Calculated properties

TlFeO(CO₃) in Pbca, No. 61 by r2SCAN+U => maximum on-site magnetic moment 3.88 Bohr magnetons, magnetic polarization J 0.00 T, energy of the lowest non-ferromagnetic order relative to the ferromagnetic state -155 meV per magnetic atom
Ag2MnSe3S in P21/c by r2SCAN+rVV10 (remark: the magnetic order is undecided) => maximum on-site magnetic moment 3.21 Bohr magnetons, magnetic polarization J 0.24 T, absolute value of the spin polarization at E<sub>F</sub> 9 %, energy of the lowest non-ferromagnetic order relative to the ferromagnetic state 0.0 meV per magnetic atom
CoPt<sub>2</sub>IrTe<sub>6</sub> in R3m, no. 160 by r2SCAN+rVV10 (remark: the magnetic order is undecided) => maximum on-site magnetic moment 1.30 Bohr magnetons, magnetic polarization J 0.00 T, absolute value of the spin polarization at E<sub>F</sub> 0.00 %, energy of the lowest non-ferromagnetic order relative to the ferromagnetic state 0.0 meV per magnetic atom
cubic SrRuO3 in Pm-3m by DFT (r2SCAN) => maximum on-site magnetic moment 1.17 Bohr magnetons, magnetic polarization J 0.40 T, absolute value of the spin polarization at E<sub>F</sub> 66 %, energy of the lowest non-ferromagnetic order relative to the ferromagnetic state 18 meV per magnetic atom; vs lab value: SrRuO3 (Pnma): ordered moment = 1.4 μB (for Ru, neutron powder diffraction); SrRuO3 (orthorhombic, Pnma): saturation magnetisation = 0.25 T (0 K)